First-principles data

formula; symmetry; method; calculated band gap [eV]; experimental value
Y₆MoO₁₂; R-3; HSE06 hybrid DFT; 3.65; -
CrVSe₂Cl₂; Pmm2; HSE06 hybrid DFT; 0.59; -
Ca₅O₄(OH)₂; P-3m1; HSE06 hybrid DFT; 5.64; -
KC₄H₄O₅N₂SF·H₂O; P-1; HSE06+D3; 5.80; -
Y₃Cu₂; P4/mbm; r2SCAN meta-GGA; 0.00; -
Ga₂Se₅; C2; vdW-DF3-opt2; 0.94; -
Ag5V12O32; Cm; HSE06 hybrid DFT; 0.00; -
Mg₂ZnP₂; Ibca; HSE06 hybrid DFT; 1.91; -
Zr2ZnC; Cmcm; r2SCAN meta-GGA; 0.00; -
Al₅C₃N; P6₃mc; HSE06 hybrid DFT; 1.62; Al5C3N (alloy, P63/mmc): band gap 2.2 eV
Ba₅SiO₄Cl₆; C2/c; HSE06 hybrid DFT; 6.22; -
YIn(PO₄)₂; I-4m2; G0W0 with spin-orbit coupling; 6.42; -